At the r2SCAN meta-GGA level, KBa2Hf2SbO9 (P-3m1) shows a volume of 14.0 Å³ per atom.
At the r2SCAN+U level, KTi2F7 (C2) shows a volume of 16.2 Å³ per atom.
At the vdW-DF3-opt2 level, HoAu6 (R-3) shows a volume of 18.4 Å³ per atom.
At the r2SCAN meta-GGA level, MnCoRhGa (F-43m) shows a volume of 12.8 Å³ per atom.
According to r2SCAN meta-GGA, Cu(NO3)2 (C2/c) has a volume of 15.0 Å³ per atom. In the lab, Cu(NO3)2 (Pmn21) shows a volume of 12.92 Å³/atom (diffraction).
At the r2SCAN0 level, KPF6 (potassium hexafluorophosphate) (R-3) shows a volume of 12.8 Å³ per atom. Experiment gives KPF6 (Pa-3) a volume of 14.32 Å³/atom (diffraction).
At the HSE06 hybrid DFT level, Zn3As2 (zinc arsenide) (Aea2) shows a volume of 20.7 Å³ per atom. In the lab, Zn3As2 (Pn-3m) shows a volume of 19.61 Å³/atom (diffraction).
According to r2SCAN+rVV10, K3LiTi4O10 (Cm) has a volume of 13.3 Å³ per atom.
According to DFT (PBE), CsKTe (P4/nmm) has a volume of 48.8 Å³ per atom.
At the r2SCAN meta-GGA level, half-Heusler TiNiPb shows a volume of 18.0 Å³ per atom.
At the r2SCAN meta-GGA level, Ca2Mg3Zn3Ge3 (P-62m) shows a volume of 20.5 Å³ per atom.
At the r2SCAN meta-GGA level, TiNb2WC4 (P3m1) shows a volume of 10.7 Å³ per atom.